{"compound": "Y2ScInN4", "space_group": "P4mm", "system": "(110) surface, 7.1 Å film", "method": "DFT (PBEsol)", "surface energy [J/m²]": 1.02}
{"compound": "Al5CuMoW", "space_group": "P4/mmm", "system": "neutral point defect Mo_Al (next to 8 Al and 4 W), 32-atom cell, chemical potentials of the pure elements", "method": "SevenNet-l3i5 (machine-learned potential)", "formation energy [eV]": 1.18}
{"compound": "MgSrSe2(110)", "space_group": "P4/mmm", "system": "5.9 Å thick film", "method": "DFT (PBEsol)", "ionization energy [eV]": 4.77}
{"compound": "ordered NbS0.5Se1.5", "space_group": "P3m1", "system": "point defect P_S, site fraction 1/4", "method": "optB88-vdW", "density of states within about 0.4 eV of the Fermi level [states/eV per atom]": 0.633}
{"compound": "L10 NiCo(110)", "space_group": "P4/mmm", "system": "6.9 Å thick film", "method": "MEAM (force field)", "surface energy [J/m²]": 1.96}
{"compound": "rock-salt ZnO(001)", "system": "8.5 Å thick film", "experimental value": "bulk ZnO (hexagonal): band gap 3.3 eV (298 K, direct, approximate)", "method": "PBEsol+D3(BJ)", "calculated band gap [eV]": 1.11}
{"compound": "In2Ga2Sb3P", "space_group": "Fmm2", "method": "PET-MAD-S 1.6 (machine-learned potential)", "shear modulus (Hill average) [GPa]": 26.74, "Young's modulus (Hill average) [GPa]": 68.00, "highest zone-centre vibration of the computed cell [cm⁻¹]": 306.4, "energy of mixing from InGaSb2 and InGaP2 in the P-4m2 structure [meV/atom]": 29.31, "Poisson's ratio (Hill average)": 0.272, "Vickers hardness (empirical estimate) [GPa]": 4.038}
{"compound": "Cd3Ag2Hg10Te15", "space_group": "P1", "system": "far pair", "method": "AM05", "remark": "doubtful: it includes the strain energy of another functional's geometry", "interaction energy of the pair (negative for attraction) [eV]": 0.059}
{"compound": "ordered Si2.5Ge0.5N4", "space_group": "Pm", "system": "point defect In_Si (site 1 of 5), site fraction 1/10", "method": "DFT (PBE)", "substitution energy [eV]": 5.92}
{"compound": "SiGe2P4", "space_group": "P21/m", "method": "optB86b-vdW", "remark": "doubtful: it includes the strain energy of another functional's geometry", "energy of mixing from Si3P4 and Ge3P4 in the P63/m structure [meV/atom]": 6.624}
{"compound": "beta-NaFeO2-type MgSiN2(100)", "system": "13.2 Å thick film", "method": "HSE06@PBE", "ionization energy [eV]": 5.74}
{"compound": "Co2SrGe2", "space_group": "I4/mmm", "method": "DFT (PBEsol)", "density of states within about 0.2 eV of the Fermi level [states/eV per atom]": 0.462}
{"compound": "MnSiN2", "space_group": "Pna2_1", "system": "point defect Ga_Si, site fraction 1/8", "method": "DFT (PBE)", "lattice constant a [Å]": 5.288, "lattice constant b [Å]": 6.459, "lattice constant c [Å]": 5.074, "mean distance from the doped site to its 4 nearest neighbours [Å]": 1.934, "change in volume per atom [%]": 0.883}
{"compound": "PbSiAs2", "space_group": "R3m", "system": "In substituting for Si, under -1.5% of biaxial strain in the (0001) plane (on the ordered crystal's own axes), 1 in 7", "method": "PBE+D3(BJ)", "lattice constant a [Å]": 3.820, "mean distance from the doped site to its 4 nearest neighbours [Å]": 2.678, "change in volume per atom [%]": 0.007}
{"compound": "W2SSe3", "space_group": "Pmn21", "system": "sheet, 1 layer", "method": "r2SCAN+D3(BJ)", "cleavage energy [J/m²]": 0.46}
{"compound": "WCoP(100)", "space_group": "Pnma", "system": "5.8 Å thick film", "method": "PET-OMAD-S (machine-learned potential)", "surface energy [J/m²]": 3.03}
{"compound": "BiSbTe3", "space_group": "R3m", "system": "sheet, 2 layers", "method": "r2SCAN+rVV10", "remark": "doubtful", "electron affinity [eV]": 4.40}
{"compound": "LuAlGa2O6", "space_group": "Cm", "method": "DFT (PBEsol)", "remark": "doubtful: the cell and its end members may not have kept one structure", "energy of mixing from AlGa3O6 and Lu3AlO6 in the Cm structure [meV/atom]": 48.03}
{"compound": "Hf6O", "space_group": "P-31c", "system": "P substituting for O, 1 in 6", "method": "DFT (PBEsol)", "density of states within about 0.4 eV of the Fermi level [states/eV per atom]": 0.609}
{"compound": "TiRuTe", "space_group": "F-43m", "method": "DFT (PBE)", "calculated widest gap near the Fermi level [eV]": 0.760, "calculated gap between filled and empty levels [eV]": 0.760}
{"compound": "ordered Sn0.25Ge0.75", "space_group": "P6_3mc", "system": "point defect Al_Sn, 25% Al-doped", "method": "DFT (PBE)", "lattice constant a [Å]": 4.184, "lattice constant c [Å]": 13.85, "mean distance from the doped site to its 4 nearest neighbours [Å]": 2.544, "change in volume per atom [%]": -2.400}
{"compound": "LaSbO4", "space_group": "Pbcn", "method": "DFT (PBE)", "calculated smallest direct gap [eV]": 3.091}
{"compound": "TaNbSb2", "space_group": "Imm2", "system": "(010) surface, 7.4 Å film", "method": "DFT (PBE)", "remark": "doubtful: it includes the strain energy of another functional's geometry", "surface energy [J/m²]": 1.63}
{"compound": "hexagonal La2O2S", "space_group": "P-3m1", "experimental value": "formation enthalpy -1724 kJ/mol (powder, average of compiled experimental values)", "method": "DFT (r2SCAN)", "formation energy [eV per atom]": -3.52}
{"compound": "AlInCO(11-20)", "space_group": "P3m1", "system": "8.5 Å thick film", "method": "DFT (PBEsol)", "surface energy [J/m²]": 1.17}
{"compound": "InAl3O6", "space_group": "R3", "system": "neutral In vacancy, 40-atom cell, from the pure elements", "method": "DFT-LDA", "remark": "doubtful: it includes the strain energy of another functional's geometry", "formation energy [eV]": 8.23}
{"compound": "CsCl-type AlNi", "system": "point defect In_Al, site fraction 1/16", "method": "PET-MAD-S 1.6 (machine-learned potential)", "substitution energy [eV]": 1.50}
{"compound": "Hf2ZrSr3O9", "space_group": "Cmmm", "method": "MACE-MPA-0 (machine-learned potential)", "volume [Å³ per atom]": 14.4}
{"compound": "AuIn2", "space_group": "Fm-3m", "experimental value": "formation enthalpy -18 kcal/mol, or -0.26 eV/atom (298.15 K)", "method": "PET-MAD-S 1.6 (machine-learned potential)", "formation energy [eV per atom]": -0.29}
{"compound": "Ti4CN3(110)", "space_group": "P4/mmm", "system": "6.4 Å thick film", "method": "DFT-LDA", "work function [eV]": 3.44}
{"compound": "perovskite TiYO3", "experimental value": "a = 5.672 Å (295 K, X-ray diffraction, on the paper's own axes)", "method": "DFT (PBE)", "lattice constant a [Å]": 5.701, "lattice constant b [Å]": 7.682, "lattice constant c [Å]": 5.332, "density [g/cm³]": 5.256, "mean distance to the nearest neighbour [Å]": 2.084, "shortest distance between two atoms [Å]": 2.044}
{"compound": "PtSnS2Se2", "space_group": "C2/m", "system": "isolated sheet, layer number N = 1", "method": "PBE+D3(BJ)", "ionization energy [eV]": 5.92}